DFT results

crystal; symmetry; case; method; remark; result; experiment
Ti3Ga2; P4/mbm; -; HSE; -; atomic volume 16.2 Å³/atom; -
RbLi2BrCl2; Immm; +0.8% axial strain in the [010] direction; N12-SX; -; electron band mass 0.41 m0; -
LaNiCd; P-62m; -; MACE-MPA-0 (machine-learned potential); -; "elastic modulus C44 33.93 GPa; Voigt-Reuss-Hill Poisson ratio ν_VRH 0.332; aggregate compressional wave velocity V_P 3.391 km s⁻¹; speed of sound (shear waves, polycrystal) 1.700 km s⁻¹; θ_D from the mean sound velocity 200.8 K"; -
MoPt2; Immm; at 4 GPa; GGA-PBEsol; -; atomic volume 14.7 Å³/atom; MoPt2 (Immm) at ambient pressure: volume 14.77 Å³/atom (diffraction)
Bi3Se3O2; I4/mmm; at a pressure of 4 GPa; vdW-DF; -; theoretical minimum direct energy gap 0.396 eV; -
HfCo4Zn2Ge; P4/mmm; -; GGA-PBEsol; without LO-TO splitting; highest-frequency Γ mode without LO–TO splitting 290 cm-1; -
BeGePSb; Cc; -; LMBJ; -; electron band mass 0.33 m0; -
CoNi5; P-62m; +2% (0001) biaxial strain, out-of-plane dimension fixed; CHGNet 0.3.0 (machine-learned potential); -; "strain energy per atom 10.67 meV per atom; average in-plane normal stress (+ tensile, − compressive) 7.231 GPa"; -
VMnCoGe; P4mm; -; RPA@PBEsol; doubtful: it includes the strain energy of another functional's geometry; enthalpy of formation -0.17 eV atom⁻¹; -
Zn2GaMg; Pmma; -2% axial strain in the [001] direction; MACE-MPA-0 (machine-learned potential); -; atomic volume 17.1 Å³/atom; -
YInOSe2; P4/nmm; -; LAK; -; theoretical minimum direct energy gap 1.501 eV; -
ordered In0.8Ga0.2As0.6Sb0.4; Imm2; -; r²SCAN; -; enthalpy of formation -0.06 eV atom⁻¹; -